Q: What does GFN1-xTB (tight binding) give for W4S5Se3 (Pm) (-0.5% biaxial strain in the (001) plane)?
A: The V/N is 17.5 Å^3/atom.

Q: What does DFT-LDA give for GaAlNAs (P3m1) (+3% shear strain between [0001] and [1-100])?
A: The density of states N(E) averaged over approximately EF ± 0.2 eV is 0.137 states/eV per atom, the strain energy is 1.875 meV/atom and the shear stress is 1.224 GPa.

Q: What does PET-OMat-S (machine-learned potential) give for nickel monoarsenide (Fm-3m)?
A: The relative energy E_rel (reference: P63/mmc structure) is 255.7 meV/atom.

Q: What does rSCAN give for a 2D sheet of GeSb2SeTe3?
A: The theoretical direct band gap is 0.574 eV.

Q: What does LAK give for PdAuAg6 (P4/mmm) (-2.4% biaxial strain in the (001) plane)?
A: The theoretical energy band gap is 0.00 eV.

Q: What does PBE+D3(BJ) give for germanium(II) fluoride (Pnma) (-0.75% biaxial strain in the (001) plane)?
A: The CBM effective mass is 1.02 m_0.

Q: What does DFT (PBEsol) give for HgMg3S3Se (P3m1) (remark: doubtful)?
A: The εs is 9.3.

Task: estimate the PBE0 result for AlBNP (P-6m2).
Answer: theoretical energy band gap 1.10 eV

Task: estimate the MACE-MPA-0 (machine-learned potential) result for LuYO3 (P3m1).
Answer: elastic tensor component C44 83.50 GPa, Poisson's ratio (Hill) 0.357, aggregate compressional wave velocity VP 5.316 km/s, transverse acoustic velocity vT in polycrystalline form 2.506 km/s and ΘD (elastic) 354.6 K

As measured, YH3 (P-3c1) has a bulk modulus of 77.5 GPa.
Task: estimate the PET-OMat-S (machine-learned potential) result for yttrium(III) hydride (Pm-3m).
Answer: bulk modulus B0 37 GPa

Task: estimate the DFT (PBEsol) result for Na3Cr3GeO8 (P2/m) (+1% uniaxial strain along [010]).
Answer: total magnetic moment per atom 0.20 Bohr magnetons per atom

Task: estimate the EAM (force field) result for PtPdNi2 (I-4m2) (remark: without LO-TO splitting).
Answer: highest phonon wavenumber at q = 0 (without LO–TO splitting) 243 1/cm

Q: What does DFT (PBE) give for Cd4ZnTe5 (Imm2) (-3% biaxial strain in the (001) plane, other dimensions held)?
A: The strain energy is 17.48 meV/atom and the half-trace of the in-plane stress tensor (compression negative) is -2.781 GPa.

Task: estimate the DFT-LDA result for Cd3B2Sn3C2 (P-6m2).
Answer: density of states N(E) averaged over approximately EF ± 0.2 eV 0.258 states/eV per atom

Q: What does PET-OMat-S (machine-learned potential) give for IrPdGeSi (Pm)?
A: The frequency of the lowest Γ-point optical mode (negative values denote imaginary frequencies) is 81.78 1/cm.

Task: estimate the PET-OMat-S (machine-learned potential) result for Be3ZnSe4 (P-43m).
Answer: bulk modulus B0 68 GPa

Task: estimate the PBE+U result for NaLi2NiF6 (P2_1/c).
Answer: E_f -2.66 eV per atom

Task: estimate the DFT (PBEsol) result for K2CdHgCl6 (P4/mmm).
Answer: cell parameter a 5.191 Å, lattice constant c 10.42 Å, mass density 3.571 g/cm3, mean NN distance 2.794 Å, shortest Hg–neighbor distance in the first coordination shell 2.595 Å and distance from Hg to its farthest first-shell neighbor 2.646 Å

Task: estimate the DFT (PBEsol) result for InAlGa2S6 (Cm) (-0.75% uniaxial strain along [010]).
Answer: theoretical direct band gap 1.585 eV

Q: What does vdW-DF-cx give for 2H-SnS2 (P-3m1)?
A: The V/N is 22.7 Å^3/atom.

Task: estimate the rev-vdW-DF2 result for Pb2HfTiO6 (P4mm).
Answer: directional harmonic mean hole mass ⟨1/mh*⟩⁻¹ 0.535 m_0

Task: estimate the DFT-LDA result for TaNbMo2C2 (P3m1) (P3m1 order with 10% unlike pairs).
Answer: V/N 12.8 Å^3/atom

Task: estimate the DFT (PBE) result for CrCoF2Cl2 (Cmmm) (remark: doubtful).
Answer: largest atomic spin magnetic moment 3.089 μ_B

Experiment gives unstrained ZrO2 (P21/c) a volume of 11.70 Å³/atom (diffraction).
Q: What does DFT-LDA give for anatase-type ZrO2 (I41/amd) (+3% uniaxial strain along [001])?
A: The V/N is 14.0 Å^3/atom.